First-principles data

cubic Al<sub>4</sub>LaO<sub>12</sub>Y<sub>3</sub> [#229] by MACE-MPA-0+D3(BJ) (machine-learned potential) -> volume 10.2 Å³/atom
cubic ordered Al<sub>0.25</sub>Ga<sub>0.75</sub>N [#215] by CHGNet 0.3.0 (machine-learned potential) -> volume 11.4 Å³/atom
orthorhombic ordered Sn<sub>0.25</sub>Si<sub>0.75</sub> [#42] by GFN1-xTB (tight binding) -> volume 25.4 Å³/atom
tetragonal ordered Ga<sub>0.5</sub>Al<sub>0.5</sub>Sb [#115] by DFT (PBE) -> volume 30.0 Å³/atom
orthorhombic Au<sub>2</sub>S<sub>3</sub> [#43] by MACE-MPA-0 (machine-learned potential) -> volume 22.3 Å³/atom
orthorhombic Al<sub>2</sub>As<sub>2</sub>InP [#44] by DFT (PBE) -> volume 24.4 Å³/atom
monoclinic ordered CuBr<sub>0.5</sub>Cl<sub>0.5</sub> [#8] by DFT-LDA -> volume 19.6 Å³/atom
In2GaAlO6 [R-3] by SevenNet-0+D3(BJ) (machine-learned potential) -> volume 10.7 Å³/atom
tetragonal Al<sub>4</sub>Ni<sub>3</sub>Pt [#123] by PET-OMat-S (machine-learned potential) -> volume 12.7 Å³/atom
orthorhombic GaIn<sub>2</sub>P<sub>3</sub> [#44] by PET-OMAD-S (machine-learned potential) -> volume 23.5 Å³/atom
orthorhombic AgK<sub>2</sub>NbS<sub>4</sub> [#70] by DFT (r2SCAN) -> volume 27.9 Å³/atom [measured: volume 27.62 Å³/atom (diffraction)]
hexagonal MoN<sub>2</sub>Ti [#187] by PET-OMAD-S (machine-learned potential) -> volume 9.5 Å³/atom
orthorhombic ordered Hf<sub>0.5</sub>Zr<sub>0.5</sub>O<sub>2</sub> [#65] by DFT (PBEsol) -> volume 12.6 Å³/atom
trigonal ordered In<sub>0.5</sub>Ga<sub>0.5</sub>N [#156] by DFT (PBEsol) -> volume 13.4 Å³/atom
CuAu-ordered GaAlAs2 [P-4m2] by SevenNet-l3i5 (machine-learned potential) -> volume 23.8 Å³/atom
trigonal ordered Hg<sub>0.5</sub>Zn<sub>0.5</sub>Se<sub>0.5</sub>Te<sub>0.5</sub> [#156] by Stillinger-Weber (force field) -> volume 28.2 Å³/atom
HfN [P63/mmc] by PET-OMat-S (machine-learned potential) -> volume 11.7 Å³/atom [measured: HfN (Fm-3m): volume 11.53 Å³/atom (diffraction)]
orthorhombic BrK<sub>2</sub>PPb [#65] by DFT (r2SCAN) (remark: doubtful: the k-mesh, or the interpolation on it, may be too coarse) -> volume 35.5 Å³/atom
tetragonal O<sub>2</sub>Zr [#137] by PET-MAD-S 1.6 (machine-learned potential) -> volume 11.3 Å³/atom [measured: volume 11.16 Å³/atom (diffraction)]
monoclinic S<sub>4</sub>TaZr [#10] by vdW-DF-cx -> volume 20.3 Å³/atom
SrCa3Pb12 [Im-3m] by DFT (r2SCAN) -> volume 30.3 Å³/atom
L10 NiPt by MACE-MPA-0 (machine-learned potential) -> volume 13.4 Å³/atom
hexagonal GaSe [#194] by PET-MAD-S 1.6 (machine-learned potential) -> volume 20.7 Å³/atom [measured: GaSe (P-6m2): volume 24.14 Å³/atom (diffraction)]
rock-salt ZnO [Fm-3m] by optB88-vdW -> volume 9.9 Å³/atom [measured: ZnO (P63mc): volume 11.90 Å³/atom (293 K, diffraction)]